Computed values

Task: estimate the HSE result for AlMo2(BO3)3 in #165.
Answer: volume 9.2 A^3/atom

Task: estimate the r²SCAN+U result for La2NiInO6 in #11.
Answer: volume 12.8 A^3/atom

Task: estimate the r²SCAN result for Cr3MnAl2 in P4mm.
Answer: volume 13.7 A^3/atom

Q: What does r²SCAN+rVV10 give for MgTaNb2S6 in #20 (NM calculation)?
A: The volume is 18.6 A^3/atom.

Task: estimate the r²SCAN result for In2SiO3 in #36.
Answer: volume 18.4 A^3/atom

Q: What does r²SCAN give for Mo2Si in I4/mcm?
A: The volume is 14.4 A^3/atom.

Task: estimate the r²SCAN+U+rVV10 result for VF4 in #139.
Answer: volume 11.7 A^3/atom
When VF4 (P21/c) is measured, the volume is 12.83 Å³/atom (diffraction).

Q: What does r²SCAN give for Li2(OH)Cl in Pnma?
A: The volume is 14.7 A^3/atom.

Task: estimate the r²SCAN result for NaRh2NbO6 in #148 (NM calculation).
Answer: volume 11.7 A^3/atom

Task: estimate the r²SCAN+rVV10 result for La2SiN2S2 in #2.
Answer: volume 20.9 A^3/atom

Q: What does r²SCAN+rVV10 give for Sc2VTe5 in #166?
A: The volume is 29.2 A^3/atom.

Q: What does r²SCAN give for ThNbB4 in #65?
A: The volume is 11.8 A^3/atom.

Task: estimate the r²SCAN result for IrSbTe in #198.
Answer: volume 22.3 A^3/atom

Task: estimate the r²SCAN+rVV10 result for ZnBeTe2 in #129.
Answer: volume 24.4 A^3/atom

Task: estimate the r²SCAN result for Sc2Ir in #227.
Answer: volume 19.2 A^3/atom

Task: estimate the r²SCAN result for Cr6C in C2/m.
Answer: volume 11.6 A^3/atom